DFT results

With a Pourbaix diagram (r2SCAN, with tabulated energies of ions and oxides), we obtain for HgZnTe2 [I-42d] a largest share of its atoms other than O and H that dissolve or leave as gas at pH 7 from −0.7 to 0.7 V of 75 %, a volume of the solids with oxygen that it turns into where it is least stable at pH 7 from −0.7 to 0.7 V, over its own of 0.0 and a largest driving force to decompose in water at pH 7 from −0.7 to 0.7 V of 0.62 eV per atom.